Computed values

Crystal  Space group  System  measured  Functional  Remark  V/N [Å³ per atom]
Nb2 Ti1  P63/mmc, #194  -  -  DFT-LDA  -  17
C1 Si6 Sn3  Imm2, #44  -  -  HSE03  -  22
Mo1 Pt2  Immm, #71  +0.8% equibiaxial strain in (100)  unstrained Mo1 Pt2 (Immm): volume = 14.77 Å³/atom (diffraction)  HSE06 hybrid DFT  -  15
S2 Sb1  C2/m, #12  -0.5% equibiaxial strain in (001)  -  HSE06+D3(BJ)  -  21
La2 O6 Sn1 Sr1  R-3, #148  -  -  DFT (PBEsol)  -  16
B2 MnPd  Pm-3m, #221  -2.4% equibiaxial strain in (001)  unstrained MnPd (Pm-3m): volume = 15.63 Å³/atom (diffraction)  r2SCAN meta-GGA  not the ground state  15
Cu1 In1 Sc1 Y1  F-43m, #216  -  -  TPSS  -  22
Na2BaSnCl6  R3  -  -  HSE06 hybrid DFT  -  30